Ba2 O6 Ru1 Sn1 (P4/mmm, no. 123), ε_[100] = -2%, uniaxial
functional: PBE
volume per atom: 14 Å3/atom

CoAgAl (P3m1), +1.6% biaxial strain in the (0001) plane
functional: PBE
out-of-plane strain ε_⊥ for the (0001) orientation: -1.226 %

V2InC (P63/mmc), -3% biaxial strain in the (0001) plane
functional: SevenNet-l3i5 (machine-learned potential)
volume per atom: 13 Å3/atom

Nb1 O4 Ti1 (I-4m2, no. 119), (001) in-plane biaxial strain of +1.6%, no out-of-plane cell relaxation
functional: PBE
calculated electronic band gap: 0.0 eV

wurtzite InSb
functional: MACE-MPA-0+D3(BJ) (machine-learned potential)
remark: without LO-TO splitting
maximum zone-center phonon frequency (no LO-TO splitting): 182 cm^-1
observed: InSb (zincblende, F-43m): highest zone-centre phonon 179.6 cm⁻¹ (300 K, polarized micro-Raman)

N5 Nb3 Zr2 (R-3m, no. 166)
functional: PBE
N(E) within ~0.2 eV of E_F: 0.427 states/eV per atom

ordered HgS0.5Te0.5 (P3m1, no. 156), (0001) biaxial strain, ε = +1%
functional: PET-MAD-S 1.6 (machine-learned potential)
volume per atom: 31 Å3/atom

fcc Au
functional: r2SCAN
volume per atom: 18 Å3/atom
observed: volume 16.88 Å³/atom (293 K, diffraction)